Calculations on the (111) surface of Li2O (space group Fm-3m) (21.4 Å film) with revPBE yield a calculated smallest direct gap of 3.167 eV.
Calculations on an isolated sheet of orthorhombic Sn2S3Se (space group Pmc21) (1L) with DFT-LDA yield a calculated smallest direct gap of 1.022 eV.
With GGA-PBEsol, we obtain for the (100) surface of Cd5S4Se (space group Imm2) (4.2 Å film) a calculated smallest direct gap of 2.028 eV.
With HSE06 hybrid DFT, we obtain for an isolated sheet of monoclinic ZrSnS2Se2 (space group Pm) (thickness of 2 layers) a calculated smallest direct gap of 1.106 eV.
As measured, ZnTe (P63mc) has a band gap of 2.3 eV (nanostructure, micro-photoluminescence of single nanowires at room temperature). With HSE06@PBE, we obtain for the (10-10) surface of wurtzite ZnTe (space group P63mc) (11.1 Å film) a calculated smallest direct gap of 2.558 eV.
In experiments on CdS (F-43m), the band gap is 2.4 eV (sphalerite). With SCAN, we obtain for zinc blende cadmium monosulfide a calculated smallest direct gap of 1.387 eV.
Experimentally, AlN (F-43m) has a smallest direct gap of 5.93 eV (film, spectroscopic ellipsometry). With HSE06@PBE, we obtain for the (10-10) facet of layered hexagonal aluminium nitride (t_film = 11.5 Å) a calculated smallest direct gap of 2.856 eV.
With WC, we obtain for the (100) surface of In2AlSb3 (space group I-4m2) (9.1 Å film) a calculated smallest direct gap of 0.852 eV.
Calculations on orthorhombic hafnium germanate (space group Cmmm) with optB88-vdW yield a calculated smallest direct gap of 1.482 eV.
Experiment gives ZnS (P63mc) a band gap of 3.91 eV (2H, 2 K, gap at Gamma). With HSE06 hybrid DFT, we obtain for wurtzite zinc monosulfide (space group P63mc) a calculated smallest direct gap of 3.550 eV.
With r2SCAN meta-GGA, we obtain for the (11-20) facet of trigonal InGaBAs3 (space group P3m1) (t_film = 7.9 Å) a calculated smallest direct gap of 1.196 eV.
Calculations on a sheet of Mo2S3Se (space group Cm) (1 layer) with HSE06@PBE yield a calculated smallest direct gap of 2.112 eV.
With GGA-PBE, we obtain for hexagonal Ca3SSe2 (space group P-6m2) a calculated smallest direct gap of 2.970 eV.
With GGA-PBE, we obtain for the (010) facet of orthorhombic GaBO2S (space group Ima2) (t_film = 18.0 Å) a calculated smallest direct gap of 1.196 eV.
Measurements on bulk TiO2 (anatase, I41/amd) find a smallest direct gap of 3.5 eV. With GGA-PBEsol, we obtain for the (100) facet of titanium(IV) oxide-B (t_film = 5.8 Å) (remark: doubtful: a label or description may not fit the structure that was computed) a calculated smallest direct gap of 1.867 eV.
With r2SCAN meta-GGA, we obtain for the (010) facet of orthorhombic Mg5ZnO6 (space group Cmmm) (t_film = 19.0 Å) a calculated smallest direct gap of 4.188 eV.